Ti₃CoRh₂ (P4/mmm)
functional: PET-OMat-S (machine-learned potential)
lowest optical-branch frequency at the BZ center (negative for an imaginary mode): 65.25 cm-1

γ-TeO₂, -3.6% uniaxial strain along [100], other dimensions held
functional: PBEsol
lowest optical-branch frequency at the BZ center (negative for an imaginary mode): 58.53 cm-1
relative permittivity ε_r (electronic contribution, averaged over directions): 5.738
orientationally averaged refractive index in the long-wavelength limit: 2.395
experiment: unstrained TeO2 (alpha, tetragonal paratellurite, P41212): electronic permittivity 5.38 (single crystal, along c, 300 K, FT-IR reflectance); unstrained TeO2 (phase not stated): refractive index 2.26 (at 633 nm, circularly polarised light)

ordered GaP₀.₂₅As₀.₂₅Sb₀.₅ (Pmm2), +1.5% uniaxial strain along [010]
functional: PBEsol
lowest optical-branch frequency at the BZ center (negative for an imaginary mode): 54.65 cm-1

Co₅Al₄Sn (P4/mmm)
functional: PBEsol
lowest optical-branch frequency at the BZ center (negative for an imaginary mode): 78.88 cm-1

Sc3Mn2Pd (P4/mmm)
functional: PBEsol
lowest optical-branch frequency at the BZ center (negative for an imaginary mode): 98.25 cm-1

SrRh₂B₂N (I4/mmm), at 2.5 GPa
functional: HSE06
lowest optical-branch frequency at the BZ center (negative for an imaginary mode): 129.1 cm-1

CdIr₂Sn₂ (P-3m1), +3% biaxial strain in the (0001) plane, other dimensions held
functional: PBEsol
lowest optical-branch frequency at the BZ center (negative for an imaginary mode): 66.02 cm-1

ordered Cd₀.₂Zn₀.₈Se₀.₈Te₀.₂ (Cm)
functional: HSE06
lowest optical-branch frequency at the BZ center (negative for an imaginary mode): 48.53 cm-1

NaAgAl₂S₄ (I-4), +2% biaxial strain in the (001) plane
functional: HSE06
lowest optical-branch frequency at the BZ center (negative for an imaginary mode): 60.73 cm-1

FePb₂ (P4₂/mnm)
functional: MACE-MPA-0 (machine-learned potential)
remark: not the ground state
lowest optical-branch frequency at the BZ center (negative for an imaginary mode): 27.86 cm-1

davemaoite (CaSiO₃) (Pm-3m), +2% uniaxial strain along [001]
functional: PBEsol
lowest optical-branch frequency at the BZ center (negative for an imaginary mode): 201.0 cm-1
relative permittivity ε_r (electronic contribution, averaged over directions): 3.836
orientationally averaged refractive index in the long-wavelength limit: 1.959
double refraction (n_e − n_o): 0.011
experiment: unstrained CaSiO3 (wollastonite, P-1): refractive index 1.632 (at 589 nm, single listed value); unstrained CaSiO3 (wollastonite, triclinic, P-1): size of the birefringence 0.014 (at 589 nm, natural mineral)

Ti₃SnC (Pm-3m)
functional: r2SCAN
lowest optical-branch frequency at the BZ center (negative for an imaginary mode): 168.8 cm-1

CaAu₄P₂ (R-3m)
functional: PBEsol
lowest optical-branch frequency at the BZ center (negative for an imaginary mode): -62.78 cm-1

ScTaO₄ (C2/c)
functional: PBEsol
lowest optical-branch frequency at the BZ center (negative for an imaginary mode): 105.2 cm-1
directionally averaged lattice thermal conductivity κ_L at 300 K: 3.753 W/(m·K)
isotropic average of the lattice thermal conductivity tensor at 300 K in the absence of isotopic disorder: 3.754 W/(m·K)

Ga₅AlP₄As₂ (P3m1), +2% uniaxial strain along [11-20], other dimensions held
functional: PET-OMat-S (machine-learned potential)
lowest optical-branch frequency at the BZ center (negative for an imaginary mode): 40.43 cm-1

AuAlSnS₄ (I-4), on the lattice of AgAlSnS4
functional: HSE06
lowest optical-branch frequency at the BZ center (negative for an imaginary mode): 15.65 cm-1

TiCo₂Al₂ (I4/mmm), at 4 GPa
functional: MACE-MPA-0 (machine-learned potential)
remark: doubtful: it relaxed to a cell whose proportions differ from the given one's by over 8%
lowest optical-branch frequency at the BZ center (negative for an imaginary mode): 172.9 cm-1

ZnSiO₃ (Pm-3m)
functional: PBEsol
lowest optical-branch frequency at the BZ center (negative for an imaginary mode): -243.1 cm-1

In₃Ga₄P₄As₃ (R3m)
functional: PET-OMat-S (machine-learned potential)
lowest optical-branch frequency at the BZ center (negative for an imaginary mode): 30.30 cm-1

MgLaCu₂ (Fm-3m), +3.6% biaxial strain in the (111) plane
functional: HSE06
lowest optical-branch frequency at the BZ center (negative for an imaginary mode): 49.40 cm-1

NbVAu₂ (P4/mmm), +1.5% biaxial strain in the (110) plane
functional: optB88-vdW
lowest optical-branch frequency at the BZ center (negative for an imaginary mode): 67.39 cm-1

CuAgZnGeS4 (I-4)
functional: PET-OMAD-S (machine-learned potential)
lowest optical-branch frequency at the BZ center (negative for an imaginary mode): 60.08 cm-1

NbAsP (C2/m), +2.4% shear strain between [001] and [010]
functional: PBEsol
lowest optical-branch frequency at the BZ center (negative for an imaginary mode): 140.5 cm-1

LaYPtZn (Amm2)
functional: PET-MAD-S 1.6 (machine-learned potential)
lowest optical-branch frequency at the BZ center (negative for an imaginary mode): 63.12 cm-1

berndtite (SnS₂) (P-3m1), +1.5% shear strain between [0001] and [11-20]
functional: PET-OMAD-S+D3(BJ) (machine-learned potential)
remark: doubtful: it relaxed to a cell whose proportions differ from the given one's by over 8%
lowest optical-branch frequency at the BZ center (negative for an imaginary mode): 208.9 cm-1

ordered Si₀.₅Sn₀.₅ (P6₃mc), -0.5% biaxial strain in the (0001) plane
functional: HSE06
lowest optical-branch frequency at the BZ center (negative for an imaginary mode): 38.17 cm-1

Ti₂CuNi₃Al₂ (P-4m2)
functional: HSE06
lowest optical-branch frequency at the BZ center (negative for an imaginary mode): 85.82 cm-1

Si2Ge3C (Imm2), at 20 GPa
functional: HSE06
lowest optical-branch frequency at the BZ center (negative for an imaginary mode): 62.39 cm-1

Na₃O₄F (I4/mmm)
functional: PBEsol
lowest optical-branch frequency at the BZ center (negative for an imaginary mode): -77.56 cm-1

Ta₃Pd₂ (I4/mmm)
functional: PET-MAD-S 1.6 (machine-learned potential)
lowest optical-branch frequency at the BZ center (negative for an imaginary mode): 101.7 cm-1

InSiS3 (P-31m), -1% biaxial strain in the (0001) plane
functional: r2SCAN+D3(BJ)
lowest optical-branch frequency at the BZ center (negative for an imaginary mode): 59.84 cm-1

Na₂BaSnCl₆ (R3), on the lattice of Na2SrSnCl6
functional: r2SCAN
lowest optical-branch frequency at the BZ center (negative for an imaginary mode): 60.00 cm-1